compound	symmetry	case	functional	remark	result	experiment
6H-SiC	-	biaxially strained by +2% in the (0001) plane, cell otherwise fixed	PBEsol	-	mean distance to the closest neighbouring atom 1.900 Å; shortest bond length from Si to its first coordination sphere 1.898 Å; maximum distance from Si to its first-shell neighbors 1.918 Å	-
monoclinic Pt<sub>3</sub>PdGe<sub>2</sub>Si<sub>2</sub>	Pm	-	MS2	-	computed bandgap energy 0.00 eV	-
monoclinic Pd<sub>2</sub>Ni<sub>2</sub>SiGe<sub>3</sub>	Pm	+3% equibiaxial strain in (001)	PBEsol	-	electronic density of states near the Fermi level (within about 0.2 eV) 0.300 states/eV per atom; strain energy E<sub>s</sub> 13.90 meV/atom; average of the two in-plane principal stresses (tension taken as positive) 5.122 GPa	-
GeAs2S2Te2	R3m	-	r2SCAN+rVV10	doubtful: it includes the strain energy of another functional's geometry	heat of formation 0.06 eV atom⁻¹	-
trigonal CdZnSSe	P3m1	P = 4 GPa	HSE06@PBE	-	computed minimum direct energy gap 1.592 eV	Cd0.5Zn0.5S0.5Se0.5 (wurtzite, P63mc): band gap 2.45 eV (film, 300 K, optical transmission)
hexagonal Cu<sub>3</sub>Sn	P6<sub>3</sub>/mmc	under uniaxial strain of +3% in the [1-100] direction	LDA	doubtful: the k-mesh, or the interpolation on it, may be too coarse; without LO-TO splitting	highest optical phonon frequency at Γ 232 cm⁻¹	-
Ta5C2N3	R-3m	-	r²SCAN	-	heat of formation -0.92 eV atom⁻¹	-
CoNi3B2	C2	-3.6% biaxial strain in the (100) plane, other dimensions held	PBE	-	net spin moment 0.00 μB per atom	-
orthorhombic TiMoSi<sub>4</sub>	F222	+2% [100] uniaxial strain, lateral dimensions fixed	LDA	-	computed bandgap energy 0.00 eV	-
rhombohedral ZrMoC<sub>2</sub>	R-3m	-	SCAN	-	computed bandgap energy 0.00 eV	-
InAu2Sb3	P3m1	at 1.5 GPa	PBEsol	-	computed bandgap energy 0.00 eV	-
trigonal TaNbN<sub>2</sub>	P3m1	-	MACE-MPA-0 (machine-learned potential)	-	Voigt–Reuss–Hill shear modulus 42.79 GPa; E<sub>Hill</sub> 120.8 GPa; C11 280.6 GPa; C12 198.6 GPa; C13 195.7 GPa; C33 301.9 GPa	-
anti-Ruddlesden-Popper Ca4Sb2O	I4/mmm	-	r2SCAN+rVV10	-	Voigt–Reuss–Hill shear modulus 38.05 GPa; E<sub>Hill</sub> 92.88 GPa; C11 115.8 GPa; C12 26.27 GPa; C13 29.10 GPa	-
rhombohedral ScYO<sub>3</sub>	R-3c	lattice fixed to that of ScLuO<sub>3</sub>	PBEsol	-	mean distance to the closest neighbouring atom 1.986 Å; average Y-site bond length (6 nearest neighbors) 2.184 Å	-
trigonal InGaSb<sub>2</sub>	P3m1	-	MACE-MPA-0 (machine-learned potential)	-	Voigt–Reuss–Hill shear modulus 21.80 GPa; E<sub>Hill</sub> 56.21 GPa; C11 74.74 GPa; C12 34.60 GPa; C13 23.81 GPa; C33 85.84 GPa	-
trigonal AuAg<sub>2</sub>Cd	P3m1	-	PBE	-	heat of formation -0.04 eV atom⁻¹	-
trigonal PbSi<sub>5</sub>	P3m1	-	MS2	-	heat of formation 0.28 eV atom⁻¹	-
ScNbSn4	F222	+2% biaxial strain in the (010) plane	PBEsol	-	maximum distance from Sc to its first-shell neighbors 3.234 Å; strain component in the direction normal to (010) -0.678 %	-
γ′-TiCo<sub>3</sub>	-	-	PBEsol	-	mean atomic volume 11.1 Å^3/atom	volume 11.38 Å³/atom (diffraction)
monoclinic HfTiSi<sub>2</sub>	P2<sub>1</sub>/m	-	LAK	-	electronic density of states near the Fermi level (within about 0.2 eV) 0.235 states/eV per atom	-
SnGe4SiN8	Pm	-2.4% uniaxial strain along [100], other dimensions held	PBEsol	-	uniaxial stress (+ tensile, − compressive) -5.068 GPa	-
trigonal Cd<sub>6</sub>S<sub>3</sub>Se<sub>2</sub>Te	P3m1	-	rev-vdW-DF2	-	mean atomic volume 28.7 Å^3/atom	-
trigonal Ge<sub>2</sub>Sc<sub>2</sub>Te<sub>5</sub>	P-3m1	P-3m1 ordering, 0% unlike pairs	PBE	-	electronic density of states near the Fermi level (within about 0.4 eV) 0.512 states/eV per atom	-
YInN2	P4/mmm	at 3 GPa	PBE	-	mean atomic volume 13.8 Å^3/atom	-